ScRu2 [P63/mmc] by WC -> density of states within about 0.4 eV of the Fermi level 1.043 states/eV per atom
CdZnS2 [P3m1] by DFT (PBE) -> volume 23.2 Å³ per atom
FePdB₂ [Pmn2₁] by DFT (PBE) -> volume 9.1 Å³ per atom
KAlTe2 [I4/mcm] by DFT (PBEsol) -> lattice constant a 8.505 Å, lattice constant c 6.902 Å, density 4.275 g/cm³, mean distance to the nearest neighbour 2.852 Å, mean distance from Al to its 4 nearest neighbours 2.653 Å
Ba₂PbAs₂O₈ [P1] by SevenNet-0 (machine-learned potential) -> bulk modulus 35 GPa
NbW₃S₄Se₄ [R3m], 2D form, number of layers: 2 by PBE+D3(BJ) -> cleavage energy 0.68 J/m²
SiO2 [C2221] by HSE06@PBE -> theoretical smallest direct gap 7.516 eV [lab value: SiO2 (P42/mnm): optical gap 8.75 eV (single crystal, 290 K, optical absorption threshold)]
Ga₃Al₃As₂PSb₃ [P31m] by PBE+D3(BJ) -> bulk modulus 62 GPa
YSn₃ [Pm3̄m] by r2SCAN meta-GGA -> theoretical band gap 0.00 eV
TaMoS₂Se₂ [P6̄m2], indium substitutional on molybdenum, 1-in-4 replacement by PBE+D3(BJ) -> substitution energy 4.13 eV
B2 RuTi, (110) face, 12.9-Å-thick slab by DFT (PBE) -> density of states within about 0.2 eV of the Fermi level 0.611 states/eV per atom
InGaAlP₃ [P3m1], (112̄0) face, 4.0-Å-thick slab by WC -> electron affinity 3.66 eV
InGaAl₃As₅ [Imm2] by PET-OMAD-S (machine-learned potential) -> shear modulus (Hill average) 32.65 GPa, Young's modulus (Hill average) 83.66 GPa
Na2NiCl4 [Pbam] by revPBE (remark: doubtful: it includes the strain energy of another functional's geometry) -> energy of formation -1.21 eV per atom
ThTi₂O₆ (thorium titanate) [C2/c], indium substitutional on titanium, dopant: In, 25% by HSE06 hybrid DFT -> theoretical widest gap near the Fermi level 2.932 eV, theoretical gap between filled and empty levels 1.588 eV, net spin moment of the cell 1 μB, largest spin moment on one atom 0.454 μB
TlInS2-III [P63/mmc] by DFT (PBEsol) -> energy of formation -0.55 eV per atom